When NiTe2 (P-3m1) is measured, the work function is 4.5 eV (single crystal, (0001) face, 300 K, low-energy cutoff in two-photon photoemission). According to PBE, the (10-10) surface of 1T-nickel ditelluride [P-3m1] (13.3 Å thick film) has a work function of 4.71 eV.
At the PBEsol level, the (11-20) surface of CsNiCl3 [P63/mmc] (10.6 Å film) shows a largest spin moment on one atom of 1.440 μB.
According to PBE, the (110) surface of fluorite-type cobalt disilicide [Fm-3m] (11.4 Å thick film) has a mean distance to the nearest neighbour of 2.309 Å, a distance between the film's outermost nuclei of 9.537 Å and a shortest distance between two atoms of 2.297 Å.
According to PBEsol, InVC2 [R3m] has a volume of 13.6 Å³ per atom.
According to LDA, Sc3LaN [Pm-3m] has a density of states within about 0.4 eV of the Fermi level of 1.098 states/eV per atom.
According to LAK, a 2D slab of plumbous chloride has an ionization potential of 7.64 eV.
At the PBEsol level, the (001) surface of elemental iron [Fm-3m] (5.1 Å thick film) (remark: doubtful) shows a density of states within about 0.2 eV of the Fermi level of 2.649 states/eV per atom.
At the PBEsol level, a (001)-oriented slab of YNi (t ≈ 11 Å, outermost Ni atoms replaced with Si) shows a density of states within about 0.2 eV of the Fermi level of 0.843 states/eV per atom.
According to PW91, the (110) surface of TaVC2 [P4/mmm] (4.3 Å thick film) has a work function of 3.64 eV.
At the HSE06@PBE level, the (100) surface of IrSbTe [Pca2_1] (12.8 Å thick film) shows a calculated band gap of 0.63 eV.
According to PBE, the (100) surface of orthorhombic nickel monogermanide (8.1 Å thick film) (remark: doubtful) has a density of states within about 0.2 eV of the Fermi level of 0.524 states/eV per atom.
According to SevenNet-l3i5 (machine-learned potential), TaSiC2 [P6_3mc] has a volume of 12.4 Å³ per atom.
According to r2SCAN, NaLi3S2 [Fd-3m] has a lattice constant a of 11.73 Å.
According to revPBE, the (11-20) surface of ordered PbS0.5Se0.5 [R-3m] (8.5 Å thick film) has an ionization potential of 4.33 eV.
At the MACE-MPA-0 (machine-learned potential) level, the (100) surface of Ti2PtPdSi2 [Pmn2_1] (5.7 Å thick film) shows a surface energy of 2.09 J/m².
At the LDA level, a 2D slab of ordered Bi2Te1.5S1.5 (remark: doubtful: it includes the strain energy of another functional's geometry) shows an energy of mixing from Bi2Te3 and Bi2S3 as such sheets of 41.55 meV/atom.
According to PBEsol, a neutral Sn vacancy defect in ordered Sn0.5Ge0.5O2 [Cmmm] (24-atom cell, μ_i = μ_i(pure element)) has a formation energy of 11.26 eV.
At the PBEsol level, a neutral Hf vacancy defect in hafnium(III) nitride [P6_3/mmc] (biaxial ε_∥ = +1% on (0001), 36 atoms/cell) shows a density of states within about 0.4 eV of the Fermi level of 0.239 states/eV per atom.
According to BLYP, the (11-20) surface of tantalum monosulfide [P-6m2] (9.8 Å thick film) has a work function of 3.50 eV.
According to PBEsol, a neutral Cl vacancy (site 1 of 2) in Na3Li3Cl4I2 [P2/m] (24-atom cell) has a mean outward shift of the defect site's first shell of neighbours of 0.051 Å and a largest shift of a host atom of 0.164 Å.
According to PBE, Cu-site Pt in AgCuAl6 [P4/mmm] (sublattice concentration 1/4) has a density of states within about 0.4 eV of the Fermi level of 0.349 states/eV per atom.
At the RPBE level, the (110) surface of ordered Zr0.5Ti0.5O2 [Pmc2_1] (10.8 Å thick film) shows an electron affinity of 4.16 eV.
At the PET-OMat-S (machine-learned potential) level, ordered Sn0.375Si0.125Ge0.5 [P-43m] shows a shear modulus (Hill average) of 30.34 GPa, a Young's modulus (Hill average) of 75.82 GPa, an energy of mixing from SiGe and SnGe in the F-43m structure of 31.17 meV/atom, a Poisson's ratio (Hill average) of 0.249, a Vickers hardness (empirical estimate) of 4.581 GPa and a longitudinal speed of sound in a polycrystal of 4.248 km/s.
Experiment gives Te (P3121) a work function of 4.73 eV (thermal work function). According to revTPSS, the (10-11) surface of trigonal Te [P3121] (17.9 Å film) has a work function of 5.24 eV.
According to r2SCAN, P-site Sn in beta-chromium orthophosphate (25% Sn-doped) (remark: not the ground state; doubtful) has a calculated widest gap near the Fermi level of 1.135 eV.
At the LDA level, the (0001) surface of CoAlO3 [R-3] (8.6 Å thick film) shows a surface energy of 1.85 J/m².
Measurements on CdS (F-43m) find a volume of 24.81 Å³/atom (diffraction). At the PET-OMat-S+D3(BJ) (machine-learned potential) level, zinc-blende cadmium monosulfide shows a volume of 25.2 Å³ per atom.
Experimentally, bulk HfO2 (phase not stated) has a band gap of 5.5 eV (approximate). According to PBEsol, the (100) surface of tetragonal hafnium(IV) oxide (8.8 Å thick film) has a calculated band gap of 3.28 eV.
At the vdW-DF-cx level, the (100) surface of monoclinic sodium nickel dioxide (10.0 Å thick film) shows a calculated band gap of 0.00 eV.
According to PBEsol, a neutral Sn-on-Ge antisite (site 2 of 9) in ordered Sn0.25Ge0.75 [Cm] (24-atom supercell) has a density of states within about 0.4 eV of the Fermi level of 0.098 states/eV per atom.
At the r2SCAN level, a neutral Sn vacancy defect in ordered MgSn0.5Si0.5N2 [I-4] (32-atom supercell) shows a net spin moment of the cell of 4 μB and a largest spin moment on one atom of 0.566 μB.
According to PBEsol, Mn-site Co in MnPdGe [P-62m] (sublattice concentration 1/9) has a density of states within about 0.4 eV of the Fermi level of 0.497 states/eV per atom, a spin polarisation near the Fermi level of -46.47 %, a net spin moment of the cell of 27.26 μB and a largest spin moment on one atom of 3.438 μB.